Simulation summary

Calculations on La3Sb2Se (space group P-3m1) with PET-OMat-S (machine-learned potential) yield a single-crystal elastic constant C44 of 44.50 GPa, a VRH Poisson's ratio of 0.280, a polycrystalline longitudinal sound velocity of 3.882 km s⁻¹, a shear sound speed (polycrystalline) of 2.147 km s⁻¹ and a Debye temperature from elastic wave velocities of 222.4 K. Calculations on Cs4AuHCl2 (space group P2/m) ([010] axis strained uniaxially by +0.5%) with DFT-r2SCAN yield a computed minimum direct energy gap of 2.794 eV. With DFT-PBEsol, we obtain for NaZrPO5 (space group C2/c) an electron effective mass of 1.34 m₀. Calculations on NaInS2 (space group P3m1) with DFT-PBEsol (remark: doubtful) yield a hole conductivity effective mass (directional harmonic mean) of 0.697 m₀. Calculations on ScPdCuSn (space group F-43m) with optB86b-vdW yield an electronic DOS in a window of about ±0.2 eV centered on the Fermi energy of 0.374 states/eV per atom and a mean magnitude of the group velocity on the Fermi surface of 5.403 10⁵ m/s. With MACE-MPA-0 (machine-learned potential), we obtain for PtNiCuAl3 (space group P3m1) ([1-100] axis strained uniaxially by -1.2%) an energy difference ΔE with respect to the unstrained lattice of 0.419 meV/atom and a σ (uniaxial, tension positive) of -0.926 GPa. With DFT-HSE06, we obtain for Na2Ni2PdSe4 (space group C2/m) a mean atomic volume of 22 Å3/atom. Calculations on 2H-WSe2 with MVS yield a computed energy gap of 1.2 eV. Experiment gives WSe2 (P63/mmc) a band gap of 1.2 eV (2H). Calculations on BSeF (space group P3m1) with rev-vdW-DF2 (remark: doubtful) yield a hole conductivity effective mass (directional harmonic mean) of 0.338 m₀. With r2SCAN+rVV10, we obtain for Y4Fe4B3C (space group I4mm) a ΔE_f of -0.3 eV atom⁻¹. With HSEsol, we obtain for Zr2MoAu (space group P4/mmm) a min. optical phonon freq. at Γ (imag. as negative) of 95.23 cm⁻¹. With r2SCAN+rVV10, we obtain for SnGe3O6 (space group R3) (at 0.5 GPa) a computed energy gap of 3.2 eV.